DFT results

RuGaO4 (Pnc2, No. 30) by r2SCAN => maximum on-site magnetic moment 1.36 μB, Js 0.00 T, energy of the lowest non-ferromagnetic order relative to the ferromagnetic state -150 meV per magnetic atom
(1 -1 0)-oriented CdBr2Cl3 surface (P-1, No. 2) by r2SCAN+rVV10 => γ_surf 0.19 J m⁻²
ZnRhTa (P4/mmm, No. 123) by r2SCAN => ΔEf -0.45 eV/atom
Ga2Mg3N4 (P4_2/n, No. 86) by r2SCAN => ρ 3.99 g/cc, crystal binding energy relative to isolated atoms 4.06 eV/atom
double perovskite OsNd2LiO6 by r2SCAN => ΔEf -2.67 eV/atom
V2CS2 (R-3m), double counting: fixed, bands: r2scan, kelvin: 600 by r2SCAN+DMFT at 600 K with a fixed double counting => relative DMFT spectral weight of the magnetic ions at the poorer gap edge (taken as 0 for no gap or a gap set by a wide band) 0.00 %
CuTe2F (P21/c) by HSE06 => theoretical Eg 0.47 eV
Fe2LaSbO6 (Cmc2_1, No. 36) by r2SCAN+U => maximum on-site magnetic moment 3.85 μB, Js 0.00 T, energy of the lowest non-ferromagnetic order relative to the ferromagnetic state -235 meV per magnetic atom
(3 1 0)-oriented Nb2MgN4 surface (Fd-3m, No. 227) by r2SCAN => γ_surf 1.49 J m⁻²
Mn3MoAs3 (Cmcm, No. 63) by r2SCAN+rVV10 => ΔEf -0.33 eV/atom
MgB2C2 (Cmce, No. 64) by diffusion Monte Carlo on cohesion (with LDA's fixed nodes) => DMC atomization energy per atom 5.97 eV/atom
Cu2Ni3S4 (C2) by r2SCAN+rVV10 (remark: the magnetic order is undecided) => magnetic moment per atom 0.00 μB per atom
Sc6MnNi (Fm-3m) by r2SCAN => ρ 3.79 g/cc, E_compound − E_competing phases 207 meV atom⁻¹, crystal binding energy relative to isolated atoms 3.95 eV/atom, density of states at the Fermi energy 0.87 per eV per atom
Fe2MnCr4 (I4/mmm, No. 139) by r2SCAN => rigidity modulus 85 GPa, modulus of elasticity in tension 197 GPa
SiB20P20 (I4_1md, No. 109) by r2SCAN => bulk modulus B 167 GPa
Fe3Sb (P6_3/mmc, No. 194) by r2SCAN => ρ 8.36 g/cc, E_compound − E_competing phases 72 meV atom⁻¹, crystal binding energy relative to isolated atoms 4.06 eV/atom, density of states at the Fermi energy 0.46 per eV per atom
(10-10)-oriented GaNi6Co surface (P-6m2, No. 187) by PBEsol => γ_surf 2.25 J m⁻²
Mo2ZnO7 (C2/c, No. 15) by HSE06 => theoretical Eg^dir 3.88 eV
TlRb2CsAt4 (Pmm2, No. 25) by r2SCAN+rVV10 => ΔEf -1.27 eV/atom
TlHgSr2 (Fm-3m, No. 225) by r2SCAN+rVV10 => ρ 7.61 g/cc, E_compound − E_competing phases 0 meV atom⁻¹, crystal binding energy relative to isolated atoms 2.31 eV/atom, density of states at the Fermi energy 0.69 per eV per atom
CaCu2O3 (Pmmn) by r2SCAN+U => maximum on-site magnetic moment 0.60 μB, Js 0.00 T, energy of the lowest non-ferromagnetic order relative to the ferromagnetic state -121 meV per magnetic atom [observed: ordered moment 0.2 μB (for Cu)]
Ta2O2N (P1, No. 1), spin-paired calculation by r2SCAN => ρ 11.66 g/cc, crystal binding energy relative to isolated atoms 7.50 eV/atom, density of states at the Fermi energy 0.008 per eV per atom
L10 CuNi (P4/mmm, No. 123) by PBEsol => magnetic moment per atom 0.00 μB per atom
Ni2CoMoO6 (P-1) by r2SCAN+U => maximum on-site magnetic moment 2.60 μB, Js 0.00 T, energy of the lowest non-ferromagnetic order relative to the ferromagnetic state -60.6 meV per magnetic atom